magnesium zinc oxide (Mg2ZnO3) (Cmmm, No. 65)
functional: N12-SX
theoretical band gap E_g: 4.04 eV

Bi2Te2Se (P21/m), (010) surface, 4.3 Å film
functional: PBEsol
theoretical band gap E_g: 0.74 eV
experiment: bulk Bi2Te2Se (kawazulite, rhombohedral tetradymite-type, R-3m): band gap = 0.3 eV (single crystal, 295 K, infrared reflectance with Kramers-Kronig analysis)

MnSi2, (001) film, about 15 Å thick, with Ge for the outermost Si
functional: HSE06
theoretical band gap E_g: 0.00 eV

(11-20) Al2B2P3As surface (P3m1, No. 156), thickness t = 7.0 Å
functional: PBEsol+D3
theoretical band gap E_g: 1.20 eV

stannous sulfide (P212121, No. 19)
functional: HISS
theoretical band gap E_g: 1.84 eV
experiment: SnS (phase not stated): band gap = 1.1 eV (indirect, bulk)

Co3Pd2Ni3 intermetallic (R3m, No. 160)
functional: r²SCAN+rVV10
theoretical band gap E_g: 0.00 eV

Fe4PdNi7 intermetallic (P-1, No. 2), (001) facet, thickness t = 6.1 Å
functional: HSE06
theoretical band gap E_g: 0.00 eV

Zn5Te2SSe2 (P1, No. 1)
functional: evGW0@PBEsol
theoretical band gap E_g: 2.51 eV

Ba3SiS2O3 (R3m, No. 160)
functional: DD-r²SCANH
theoretical band gap E_g: 5.23 eV

Hf5In intermetallic (P-62m, No. 189), (10-10) facet, thickness t = 14.1 Å
functional: HSE06
theoretical band gap E_g: 0.00 eV

scandium zirconium sulfide (ScZrS) (P4/nmm, No. 129), (100) facet, thickness t = 5.4 Å
functional: PBEsol
theoretical band gap E_g: 0.00 eV

low cristobalite (silicon(IV) oxide)
functional: r²SCAN-L
theoretical band gap E_g: 5.99 eV
experiment: SiO2 (amorphous): band gap = 8.9 eV (approximate)